| Crystal | Symmetry | Case | Theory | Remark | Result | experiment |
|---|---|---|---|---|---|---|
| La2AgCd3 | P-6m2 | using the La2AgIn3 cell parameters | r²SCAN | - | electronic DOS in a window of about ±0.2 eV centered on the Fermi energy 1.102 states/eV per atom; Drude plasma energy ħω_p averaged over directions 3.521 eV; ħω_p,ab 3.443 eV; ρ0λ averaged over transport directions 15.62 10⁻¹⁶ Ω m²; basal-plane resistivity scaling figure of merit (ρ0λ) 17.25 10⁻¹⁶ Ω m² | - |
| Mo3Cu | Pm-3n | - | r²SCAN | - | compression modulus 251 GPa | - |
| B3 calcium selenide | - | - | PBEsol | - | static dielectric constant κ 6.4 | CaSe (Fm-3m): static permittivity 7.8 |
| SrGdZn2Ga2 | P-3m1 | - | r²SCAN | - | single-crystal elastic constant C13 31.47 GPa; single-crystal elastic constant C33 71.15 GPa; single-crystal elastic constant C44 31.19 GPa; highest spin moment of any atom 7.081 Bohr magnetons; Poisson's ratio from the Hill-averaged bulk and shear moduli 0.210; longitudinal wave speed cL in a polycrystal 4.157 km s⁻¹ | - |
| CsScTe2 | R-3m | - | PBEsol | - | V/N 34.4 Å³/atom | - |
| MnAu2Ga | Fm-3m | +1.2% uniaxial deformation along [110] | PBEsol | - | softest optical mode frequency at q = 0 (negative if unstable) 81.04 1/cm | - |
| W3Rh | Pm-3n | - | SevenNet-0 (machine-learned potential) | - | polycrystalline shear modulus in the Voigt-Reuss-Hill approximation 82.80 GPa; Young's modulus (Voigt–Reuss–Hill average) 229.8 GPa; single-crystal elastic constant C11 580.8 GPa; single-crystal elastic constant C12 222.5 GPa; single-crystal elastic constant C44 46.49 GPa; Poisson's ratio from the Hill-averaged bulk and shear moduli 0.388 | - |
| CaPt5Bi6 | R32 | - | HSE06 | - | calculated band gap 0.00 eV | - |
| B2NAs | Pmn21 | - | OFR2 | - | electronic DOS in a window of about ±0.2 eV centered on the Fermi energy 0.033 states/eV per atom | - |
| SiP | R3m | +1% uniaxial strain along [1-100] | r2SCAN+D3(BJ) | - | V/N 20.4 Å³/atom | unstrained SiP (Cmc21): volume 20.64 Å³/atom (293 K, diffraction) |
| Zn6Se5O | P31m | - | DD-RSH-CAM | - | calculated band gap 2.20 eV | - |
| Y2Ir3Cu | R-3m | - | r²SCAN | - | enthalpy of formation -0.73 eV atom⁻¹ | - |
| ordered Mg0.5Cd0.5S | I-42d | - | HSE06 | - | crystal density 3.471 g/cm^3; average nearest-neighbor distance ⟨dNN⟩ 2.475 angstrom; cell parameter a 5.767 angstrom; lattice parameter c 11.55 angstrom; mean interatomic distance between cadmium and its 4 nearest neighbouring atoms 2.548 angstrom | - |
| In2Ga3As3P2 | R3m | - | PET-OMat-S (machine-learned potential) | - | softest optical mode frequency at q = 0 (negative if unstable) 37.89 1/cm | - |
| Zr2PdBi3 | P-4m2 | - | HSE06 | - | enthalpy of formation -0.46 eV atom⁻¹ | - |
| HfNb3CN3 | Pm-3m | - | HSE03 | - | V/N 10.9 Å³/atom | - |
| ReRh3 | P63/mmc | - | HSE06 | - | calculated band gap 0.00 eV | - |
| Be2Ge2PBi3 | C2 | - | r²SCAN | - | V/N 25.0 Å³/atom | - |
| TiCuGe | P4/nmm | - | PBEsol | - | electronic DOS in a window of about ±0.2 eV centered on the Fermi energy 0.483 states/eV per atom; polycrystalline shear modulus in the Voigt-Reuss-Hill approximation 75.97 GPa; Young's modulus (Voigt–Reuss–Hill average) 195.1 GPa; single-crystal elastic constant C11 222.9 GPa; single-crystal elastic constant C12 115.5 GPa; single-crystal elastic constant C13 105.4 GPa | - |
| RbMg4P3 | P4/mmm | - | WC | - | calculated band gap 1.24 eV | - |
| MoTaSe4 | P-6m2 | - | RPA@PBEsol | doubtful: it includes the strain energy of another functional's geometry | enthalpy of formation -0.82 eV atom⁻¹ | - |
| CaScSb | P4/nmm | - | LAK | - | electronic DOS in a window of about ±0.2 eV centered on the Fermi energy 0.719 states/eV per atom | - |
| PtTe2 | Fd-3m | - | PET-OMAD-S+D3(BJ) (machine-learned potential) | - | mean phonon thermal conductivity κph at a temperature of 300 K 2.194 W/(m K); mean phonon thermal conductivity κph at 300 K, excluding phonon-isotope scattering 2.206 W/(m K) | - |
| KSbTe2 | R3m | - | OFR2 | - | V/N 34.7 Å³/atom | - |
| Ti2VNi | P4/mmm | - | HSE06 | - | electronic DOS in a window of about ±0.2 eV centered on the Fermi energy 0.778 states/eV per atom; average Fermi velocity 4.248 10⁵ m/s; single-crystal elastic constant C11 140.2 GPa; single-crystal elastic constant C12 236.3 GPa; single-crystal elastic constant C13 123.2 GPa; single-crystal elastic constant C33 232.1 GPa | - |
| Be2C3 | Pnnm | +2.4% uniaxial strain along [010] | r²SCAN | - | d_max from Be to its first coordination shell 2.375 angstrom; mean lateral strain ε_lat -0.473 % | - |
| Sc4Sb2AsTe | Cmmm | on the lattice of Sc4Bi2AsTe | r²SCAN | - | calculated band gap 0.00 eV | - |
| Mg4Mn3RuAl4 | Immm | - | PBEsol | - | electronic DOS in a window of about ±0.4 eV centered on the Fermi energy 0.673 states/eV per atom; spin polarisation near the Fermi level -40.66 %; polycrystalline shear modulus in the Voigt-Reuss-Hill approximation 48.80 GPa; Young's modulus (Voigt–Reuss–Hill average) 119.9 GPa; ω_max(Γ) of the simulation cell 388.4 1/cm; highest spin moment of any atom 2.813 Bohr magnetons | - |
| Ta3Zn | Pm-3n | - | HSEsol | - | calculated band gap 0.00 eV | - |
| CdSn2I6 | C2/m | - | SCAN+rVV10 | - | enthalpy of formation -0.77 eV atom⁻¹ | - |
| MoAl | Fd-3m | - | PBEsol | doubtful | average Fermi velocity 4.558 10⁵ m/s | - |
| SnHg2Cd2S5 | Imm2 | - | HSE06 | - | calculated direct band gap 1.203 eV | - |